formula	space group	case	method	remark	result	experimental value
AlS₂Se₃Y₆	C2/m, no. 12	-	DFT (r2SCAN)	-	quadrupole coupling size (S) 0.996 MHz; highest NQR line (S) 0.513 MHz	-
FrMnHP3O10	C2	-	r2SCAN+U shifted to the HSE06 gap	-	refractive index at long wavelengths 1.62; electronic permittivity 2.62; refractive index at 589 nm 1.64; birefringence at long wavelengths 0.094; birefringence at 589 nm 0.118; Abbe number 26	-
C₅H₇Br₃N₂	P2₁/c, no. 14	-	r2SCAN+rVV10	-	volume 12.6 Å³/atom	volume 12.98 Å³/atom (150 K, diffraction)
InOSc₃	Cmcm, no. 63	-	DFT (r2SCAN)	-	states at the Fermi level per eV per atom of its element (Sc 3d) 0.89; states at the Fermi level per eV per atom of its element (In 5s) 0.017; states at the Fermi level per eV per atom of its element (In 5p) 0.17; states at the Fermi level per eV per atom of its element (O 2p) 0.021	-
Y3NS2	Immm	-	DFT (r2SCAN)	-	mean Bader charge (Y) 1.77 e; mean Bader charge (N) -2.06 e; mean Bader charge (S) -1.62 e	-
BaMgO₅Y₂	Immm, no. 71	-	DFT (r2SCAN)	-	bulk modulus 137 GPa	-
C₆H₇BrO₄	P1̄, no. 2	-	r2SCAN+rVV10 shifted to the HSE06 gap	-	refractive index at long wavelengths 1.64; electronic permittivity 2.70; refractive index at 589 nm 1.66; birefringence at long wavelengths 0.068; birefringence at 589 nm 0.071; Abbe number 52	-
Ag₂Ga₆Mg	P6/mmm, no. 191	-	DFT (r2SCAN)	-	permittivity at 633 nm (ε1) -40; permittivity at 633 nm (ε2) 17	-
Hf3PdZn2	P4mm	-	DFT (r2SCAN)	-	computed band gap 0.00 eV	-
BiIrMg₂	P4/mmm, no. 123	-	DFT (r2SCAN)	-	energy of formation -0.24 eV/atom	-
Cu₂HfSSeTe	C2/m, no. 12	-	DFT (r2SCAN)	-	band centre from the valence band top (filled shells, Te 5p) -3.78 eV; electrons per atom (filled shells, Se 4p) 4.6; band centre from the valence band top (filled shells, Se 4p) -3.58 eV; electrons per atom (filled shells, S 3p) 4.7; band centre from the valence band top (filled shells, S 3p) -4.50 eV	-
Al₂Pd₉Te	P4/mmm, no. 123	-	DFT (r2SCAN)	-	colour CIELAB (L*) 83; colour CIELAB (a*) 0.00; colour CIELAB (b*) 1; colour CIELAB (C*) 1	-
B₂Ir₃Tb	P6/mmm, no. 191	193Ir Mössbauer spectrum	DFT (r2SCAN)	-	isomer shift against Ir metal (Ir) 0.03 mm/s	-
Ho₄N₂S₃	C2/m, no. 12	-	hybrid DFT (HSE06)	4f levels left out	computed least direct gap 2.35 eV	-
CoIrNb	P6₃/mmc, no. 194	-	r2SCAN + SOC	-	orbital moments (spins along c, Co) 0.004 μB; orbital moments (spins along a, Co) 0.043 μB	-
Co₆Fe₅Zn	Immm, no. 71	-	DFT (r2SCAN)	-	log moment slope with log volume 0.29; hydrostatic bulk modulus 207 GPa	-
Al₃NiPd₂	P4/mmm, no. 123	-	DFT (r2SCAN)	-	mean Bader charge (Ni) -1.79 e; mean Bader charge (Pd) -1.80 e; mean Bader charge (Al) 1.80 e	-
LiO₈PtS₂	C2/m, no. 12	-	DFT (r2SCAN)	-	net moment 0.00 μB/atom	-
CdCl₆K₂Pb	P4mm, no. 99	-	hybrid DFT (HSE06)	-	computed band gap 3.36 eV	-
CuIn3Se5	P1	-	hybrid DFT (HSE06)	-	computed least direct gap 1.19 eV; computed band gap with spin-orbit coupling 1.16 eV	CuIn3Se5 (phase not stated): band gap 1.21 eV (ordered vacancy compound, depends on preparation)
Ba₃In₂Si₄	C2/m, no. 12	-	DFT (r2SCAN)	-	mean Bader charge (Ba) 1.20 e; mean Bader charge (In) 0.10 e; mean Bader charge (Si) -0.95 e	-
Cr3NiB3	Cmcm	-	DFT (r2SCAN)	-	states at the Fermi level 0.44 per eV per atom	-
AlO₆VW	P3̄1c, no. 163	-	r2SCAN+U	-	bulk over shear modulus 3.05; longitudinal sound speed 6.73 km/s; transverse sound speed 3.21 km/s; mean sound speed 3.61 km/s; Debye temperature 497 K; minimum lattice thermal conductivity 1.6 W/(m K)	-
La4PtS7	C2/m	-	DFT (r2SCAN)	-	band centre from the Fermi level (filled shells, S 3p) -2.24 eV	-